Simulation summary

Within HSE06, Cs2UI5Br (I4mm) is found to have a calculated band gap of 2.65 eV.
Hf2ZrPd4Si4 (Immm) was studied in SevenNet-l3i5 (machine-learned potential), where its volume equals 16.3 Å³/atom.
A neutral Cl antisite on the Li site in lithium osmium chloride (LiOsCl<sub>6</sub>) (C2/m) (32 atoms/cell) was studied in rVV10, where its net spin moment of the cell equals 0.000 μB and its largest spin moment on one atom equals 1.589 μB.
Within LDA, a two-dimensional (2D) nanosheet of 4H(a)-tantalum diselenide (1L) is found to have a density of states within about 0.2 eV of the Fermi level of 0.844 states/eV per atom.
The (100) surface of BeAg2SnSe4 (I-4) (8.8 Å film) was studied in N12-SX, where its electron affinity equals 3.48 eV.
scheelite-type calcium molybdate was studied in LDA, where its calculated widest gap near the Fermi level equals 3.342 eV and its calculated gap between filled and empty levels equals 3.342 eV. When CaMoO4 (I41/a) is measured, the band gap is 3.79 eV (tetragonal scheelite, powder, UV-vis diffuse reflectance).
A Ga dopant on a Si site (next to 6 Pt and 3 Zr) in zirconium platinum silicide (Zr<sub>3</sub>Pt<sub>4</sub>Si<sub>4</sub>) (C2/m) (1 out of 12) was studied in PET-MAD-S 1.6 (machine-learned potential), where its substitution energy equals 0.08 eV.
Within PBEsol, lead aluminum bismuth oxide (Pb<sub>2</sub>AlBiO<sub>6</sub>) (Fm-3m) is found to have a volume of 12.7 Å³/atom.